Compound, Space group, System, Functional, Remark, Result, experiment
orthorhombic GdVO3, -, "bands: r2scan, kelvin: 600", "r2SCAN+DMFT on the frontier bands at 600 K, paramagnetic", -, paramagnetic DMFT energy gap in a low-energy model of the frontier bands 1.7 eV; long-lived local moment along one axis from paramagnetic DMFT on the frontier bands 2 Bohr magnetons, -
SrRhSi2, Cmcm, (001)-oriented surface, r2SCAN, -, WF 3.62 eV, -
LuBi3O6, R-3, lead substituting for bismuth (Pb_Bi), "the study of a defect (r2SCAN, against HSE06's band edges, with one trapped carrier's self-interaction removed)", -, "defect formation energy for a midgap Fermi level, minimized over the allowed atomic chemical potentials -0.09 eV", -
BaSrTa2O7, Immm, -, r2SCAN, -, bulk modulus 132 GPa, -
NaLuO2, R-3m, -, HSE06, -, calculated bandgap 5.69 eV, -
BaSm2O4, Pnma, -, r2SCAN+rVV10, -, E_form -3.54 eV/atom, -
IrWO6, P2_1/c, (001)-oriented surface, RPBE, "relaxed again into space group Fm-3m, with a volume 8% larger than its try's", RPBE-calculated hydrogen adsorption energy ΔE_H* -1.49 eV, -
Pt15IrSe16, Fmmm, -, r2SCAN, with spin-orbit coupling, decomposition energy (negative if stable) 67 meV per atom, -
Tl5PbBi2, Pbam, -, r2SCAN, -, E_form -0.03 eV/atom, -
KAg2Te2, P2_1/m, (012)-oriented surface, r2SCAN+rVV10, -, γ_surf 0.40 J m⁻², -
SrGe2O5, Cmce, -, HSE06, -, atomic volume 11.5 A^3/atom, -
orthorhombic antimony selenide, Pnma, neutral missing antimony atom (V_Sb), r2SCAN+rVV10, -, change in net magnetic moment per vacancy 1 Bohr magnetons, -
lithium aluminum molybdate, P-1, (10-1)-oriented surface, "band alignment (HSE06, as a correction to r2SCAN+rVV10)", about 0.6 eV more on a face of like energy, HSE06 valence band offset (hole barrier) from CdTe at the most stable surface 3.43 eV, -
MgAg2Zn, Fm-3m, -, r2SCAN, -, ρ_calc 7.66 g/cm³; decomposition energy (negative if stable) 4 meV per atom; cohesive energy 2.36 eV/atom; N(EF) 0.25 per eV per atom, -
layered lithium chromium oxide, -, -, r2SCAN+U, -, largest local moment 2.41 Bohr magnetons; magnetic polarization J 0.00 T; magnetic energy difference ΔE = E_other − EFM (lowest-energy other order) -45 meV per magnetic atom, "ordered moment = 2.68 μB (for Cr, give or take 0.13)"
pyrochlore yttrium dititanate, Fd-3m, -, derived from a search for surface states (r2SCAN), -, fraction of the bulk semilocal band gap retained at the surface 94 %, -
Ti8O13, R-3, -, r2SCAN, -, E_form -3.20 eV/atom, -
Zn2GeSe4, I-42m, -, r2SCAN+rVV10, -, ρ_calc 5.13 g/cm³; decomposition energy (negative if stable) 2 meV per atom; cohesive energy 3.19 eV/atom, -
MnGe2, I4/mcm, -, r2SCAN, -, largest local moment 2.69 Bohr magnetons; magnetic polarization J 0.00 T; magnitude of the spin polarization at the Fermi level 0.00 %; magnetic energy difference ΔE = E_other − EFM (lowest-energy other order) -18 meV per magnetic atom, -
TiTa4S10, R3m, -, r2SCAN+rVV10, -, Wulff shape elongation 1; fractional area of the dominant set of symmetry-equivalent faces on the Wulff polyhedron 69 %; average surface energy γ_avg of the Wulff particle 0.40 J m⁻², -
double perovskite Ba2CoWO6, -, -, r2SCAN+U, -, magnetic moment 0.00 μ_B/atom, "saturation moment per atom = 0.21 μB (in a saturating field, 1.6 K, pulsed-field magnetization)"
ScZr3N4, Cmmm, -, r2SCAN, -, shear modulus 168 GPa; tensile modulus 412 GPa, -
double perovskite Ca2AlNbO6, -, -, HSE06, -, calculated minimum direct band gap 5.17 eV, -
HgCd2SeS2, Cmc2_1, -, G0W0 from r2SCAN (with r2SCAN's spin-orbit coupling added), -, "smallest direct bandgap in single-shot GW (G₀W₀) with spin–orbit effects 1.47 eV; calculated ΔEg (direct minus fundamental, SOC-corrected G0W0) 0.00 eV", -